First-principles data

DFT-PBEsol gives ferrous pyrophosphate (C2/m, no. 12) (remark: without LO-TO splitting) a top optical phonon of 1124 cm-1.
DFT-r2SCAN predicts that bismuth tetratitanate (C2/m, no. 12) (-1% biaxial strain in the (001) plane) (remark: without LO-TO splitting) has a top optical phonon of 902 cm-1.
DFT-PBEsol predicts that GeSi2 (I41/amd, no. 141) (remark: without LO-TO splitting) has a top optical phonon of 482 cm-1.
DFT-PBEsol gives LiBiOSe (P4/nmm, no. 129) (remark: without LO-TO splitting) a top optical phonon of 461 cm-1.
DFT-r2SCAN gives In2Al3P2Sb3 (R3m, no. 160) (on the lattice of In2Al3As2Sb3) (remark: without LO-TO splitting) a top optical phonon of 405 cm-1.
DFT-PBEsol predicts that Ta3TiMo2 (P4/mmm, no. 123) (remark: without LO-TO splitting) has a top optical phonon of 231 cm-1.
MACE-MPA-0 (machine-learned potential) gives WO3 (P-421m) (+1.5% biaxial strain in the (001) plane) (remark: doubtful; without LO-TO splitting) a top optical phonon of 951 cm-1.
DFT-PBEsol predicts that Hf4Mn (I4/m, no. 87) (remark: without LO-TO splitting) has a top optical phonon of 208 cm-1.
PET-OMAD-S+D3(BJ) (machine-learned potential) predicts that GaBrCl2 (P1) (on the lattice of InBrCl2) (remark: without LO-TO splitting) has a top optical phonon of 287 cm-1.
SevenNet-l3i5 (machine-learned potential) gives Ta3Nb2Au (P4/mmm, no. 123) (remark: doubtful: it relaxed to a cell whose proportions differ from the given one's by over 8%; without LO-TO splitting) a top optical phonon of 189 cm-1.
DFT-r2SCAN gives stannite Ag2CdSnS4 (remark: without LO-TO splitting) a top optical phonon of 336 cm-1.
DFT-PBEsol gives Cs2BaCaZnSe4 (Cm, no. 8) (+3% biaxial strain in the (010) plane, other dimensions held) (remark: without LO-TO splitting) a top optical phonon of 248 cm-1.
PET-OMAD-S+D3(BJ) (machine-learned potential) gives BiInSe3 (R3m, no. 160) (remark: without LO-TO splitting) a top optical phonon of 192 cm-1.
DFT-PBEsol predicts that TaV2MoO6 (R3, no. 146) (at 5 GPa) (remark: doubtful: it relaxed to a cell whose proportions differ from the given one's by over 8%; without LO-TO splitting) has a top optical phonon of 672 cm-1.
HSEsol gives tetragonal molybdenum digermanide (+1.6% uniaxial strain along [001]) (remark: without LO-TO splitting) a top optical phonon of 273 cm-1.
PET-MAD-S 1.6 (machine-learned potential) gives GaIn4As3Sb2 (R3m, no. 160) (remark: without LO-TO splitting) a top optical phonon of 247 cm-1.
PET-OMat-S (machine-learned potential) predicts that ordered Zr0.5Ti0.5Al3 (P-6m2, no. 187) (remark: without LO-TO splitting) has a top optical phonon of 343 cm-1.
PET-MAD-S 1.6 (machine-learned potential) predicts that Ir5ZnAl4 (P4/mmm, no. 123) (remark: without LO-TO splitting) has a top optical phonon of 438 cm-1.
DFT-HSE06 gives HfMoGe2 (Imm2) (remark: without LO-TO splitting) a top optical phonon of 276 cm-1.
DFT-r2SCAN gives alpha-germanium nitride (+2.4% uniaxial strain along [11-20]) (remark: without LO-TO splitting) a top optical phonon of 894 cm-1. When unstrained Ge3N4 (Fd-3m) is measured, the highest zone-centre phonon is 854 cm⁻¹ (polycrystal, Raman).
DFT-PBEsol gives CsRbInGaO4 (I-4) (at 9 GPa) (remark: without LO-TO splitting) a top optical phonon of 747 cm-1.
DFT-r2SCAN gives Li2InAlSeS3 (P1, no. 1) (remark: without LO-TO splitting) a top optical phonon of 430 cm-1.
DFT-HSE06 predicts that Lu3S2 (R-3m) (remark: without LO-TO splitting) has a top optical phonon of 285 cm-1.
r²SCAN+D3(BJ) predicts that Hf2Sn3S4Se6 (P3m1) (remark: without LO-TO splitting) has a top optical phonon of 334 cm-1.
DFT-PBEsol gives As3O4I (P4/mmm) (remark: without LO-TO splitting) a top optical phonon of 523 cm-1.
DFT-PBEsol predicts that sodium hydrogen selenate (I-4, no. 82) (remark: without LO-TO splitting) has a top optical phonon of 845 cm-1.
DFT-PBEsol gives InGeGaTe3 (I4mm, no. 107) (+2% biaxial strain in the (100) plane) (remark: without LO-TO splitting) a top optical phonon of 143 cm-1.
r²SCAN+D3(BJ) gives WSeTe (C2/m, no. 12) (-1% biaxial strain in the (100) plane) (remark: without LO-TO splitting) a top optical phonon of 298 cm-1.
PET-OMat-S (machine-learned potential) gives Sc2TiPtN (P4/mmm, no. 123) (remark: without LO-TO splitting) a top optical phonon of 575 cm-1.
DFT-r2SCAN gives NbRuIrCo (Pmmm) (at 6 GPa) (remark: without LO-TO splitting) a top optical phonon of 219 cm-1.
DFT-PBEsol gives Pb3Hg5S6Se2 (P3m1, no. 156) (on the lattice of Cd3Hg5S6Se2) (remark: without LO-TO splitting) a top optical phonon of 306 cm-1.
DFT-r2SCAN predicts that Al3PSb2 (I-4m2, no. 119) (at 3 GPa) (remark: without LO-TO splitting) has a top optical phonon of 404 cm-1.